C (R-3m, no. 166), -3% biaxial strain in the (0001) plane, other dimensions held | rev-vdW-DF2 | ΔE vs. the undeformed cell: 66.59 meV per atom | average in-plane stress (tensile positive): -42.03 GPa
Ga2AlPAs2 (I-4m2, no. 119) | DFT-LDA | mean atomic volume: 21.6 Å³ per atom
NiInSi (I4mm) | PW91 | electronic DOS in a window of about ±0.2 eV centered on the Fermi energy: 0.538 states/eV per atom | Fermi-surface average of vF: 7.794 10⁵ m/s
Cu2O (Pn-3m) | r²SCAN | directional harmonic mean hole mass ⟨1/mh*⟩⁻¹: 0.430 m₀ [experiment: hole mass = 0.58 m_e (cyclotron resonance)]
Ti3NiSi4 (Pm, no. 6) | GGA-PBEsol | electronic DOS in a window of about ±0.2 eV centered on the Fermi energy: 0.486 states/eV per atom
K2VS2O7 (P21212, no. 18) | PBE+U | largest local magnetic moment (spin contribution): 2.710 Bohr magnetons
Ag3Cu5O4 (Cm, no. 8), +1.6% uniaxial strain along [001], other dimensions held | GGA-PBEsol | ΔE vs. the undeformed cell: 1.116 meV per atom | tension-positive uniaxial stress: 1.890 GPa
MnFePdPt (Pmm2, no. 25) | PET-OMat-S (machine-learned potential) (remark: not the ground state) | mean atomic volume: 14.4 Å³ per atom
Al2B2N3Sb (Amm2, no. 38) | PET-OMAD-S (machine-learned potential) | formation enthalpy: -0.24 eV atom⁻¹
MgZnO2 (P-4m2, no. 115), +2.4% biaxial strain in the (100) plane, other dimensions held | RPBE | ΔE vs. the undeformed cell: 9.885 meV per atom | average in-plane stress (tensile positive): 5.768 GPa
Pd3Sn (Pmmn), +1.6% biaxial strain in the (100) plane | GGA-PBEsol | electronic DOS in a window of about ±0.2 eV centered on the Fermi energy: 0.387 states/eV per atom | ΔE vs. the undeformed cell: 6.508 meV per atom | average in-plane stress (tensile positive): 4.055 GPa
GaAlP2 (P-4m2), -0.75% uniaxial strain along [001] | DFT-LDA | mean atomic volume: 20.0 Å³ per atom
Ba2BiTaO6 (C2/m, no. 12) | MACE-MPA-0+D3(BJ) (machine-learned potential) | VRH shear modulus G: 41.66 GPa | VRH-averaged elastic modulus E: 113.2 GPa | energy per atom referenced to the Fm-3m structure: -18.12 meV per atom | polycrystalline Poisson's ratio ν (Hill average): 0.359 | polycrystalline P-wave velocity: 4.903 km/s | polycrystalline shear wave velocity: 2.299 km/s
GeSi3O8 (Immm, no. 71) | GGA-PBEsol | lowest ω_opt(Γ) (< 0 if imaginary): 198.7 1/cm
brannerite-type ZnV2O6 | PBEsol+U | theoretical Eg^dir: 2.473 eV [experiment: smallest direct gap = 2.6 eV (powder, diffuse reflectance)]
InAlN2 (P3m1, no. 156), +1% uniaxial strain along [0001] | PET-OMat-S (machine-learned potential) | mean atomic volume: 13.3 Å³ per atom
Mn2Ag3Ni3 (P-4m2, no. 115) | DFT-LDA | theoretical bandgap energy: 0.00 eV
Cs4P3Br3 (Cm, no. 8) | HSE06@PBE | theoretical bandgap energy: 2.85 eV
HfZrCo6B (P4mm, no. 99), -1.2% biaxial strain in the (100) plane | GGA-PBE | total magnetic moment per atom: 0.30 μB per atom
SnO2 (P-3m1, no. 164) | HSE | theoretical Eg^dir: 2.958 eV [experiment: SnO2 (tetragonal, P42/mnm): band gap = 3.6 eV]
Co3Ni2Cu3Al8 (Pmm2, no. 25), at 10 GPa | DFT-LDA (remark: doubtful: the smearing may have much effect on the result) | total magnetic moment per atom: 0.00 μB per atom
cubic perovskite SrNbO3 (Pm-3m) | GGA-PBE | mean atomic volume: 13.4 Å³ per atom [experiment: SrNbO3 (Pnma): volume = 13.07 Å³/atom (diffraction)]
AgInTe2 (P-4m2, no. 115), +3.6% shear strain between [001] and [110] | PBEsol+D3 | ΔE vs. the undeformed cell: 2.116 meV per atom | shear stress: 0.587 GPa
SnGe7 (Pmm2) | r2SCAN+SOC | electronic DOS in a window of about ±0.2 eV centered on the Fermi energy: 0.020 states/eV per atom
LaRhGe3 (I4mm, no. 107) | r²SCAN | a-axis length: 4.438 angstrom | lattice parameter c: 10.08 angstrom | mass density: 7.691 g/cm³ | ⟨dNN⟩: 2.590 angstrom | shortest Ge nearest-neighbour distance: 2.410 angstrom | longest Ge bond length in the first coordination shell: 2.735 angstrom [experiment: a = 4.419, c = 10.049 Å (body-centred tetragonal, non-centrosymmetric, 300 K, powder XRD)]
Fe4STe3 (Pmm2, no. 25) | PW91 | total magnetic moment per atom: 0.85 μB per atom
Cr2WTa3C6 (P3) | SevenNet-0 (machine-learned potential) | formation enthalpy: 0.04 eV atom⁻¹
tetragonal AgI (P4/nmm, no. 129), +3% biaxial strain in the (001) plane | SevenNet-0+D3(BJ) (machine-learned potential) | ΔE vs. the undeformed cell: 1.653 meV per atom | average in-plane stress (tensile positive): 0.264 GPa
Li2PbMgP2O8 (P-3, no. 147), -0.8% uniaxial strain along [11-20] | GGA-PBE (remark: doubtful) | directional harmonic mean hole mass ⟨1/mh*⟩⁻¹: 4.308 m₀
Sr2RuNbO6 (P4/mmm, no. 123), -2% uniaxial strain along [001] | SevenNet-0 (machine-learned potential) | mean atomic volume: 13.1 Å³ per atom
TiNbRu4PtAl3 (Amm2, no. 38) | PET-OMat-S (machine-learned potential) | incompressibility: 203 GPa
CoNi3Si8 (R-3m, no. 166) | MACE-MPA-0 (machine-learned potential) | mean atomic volume: 13.3 Å³ per atom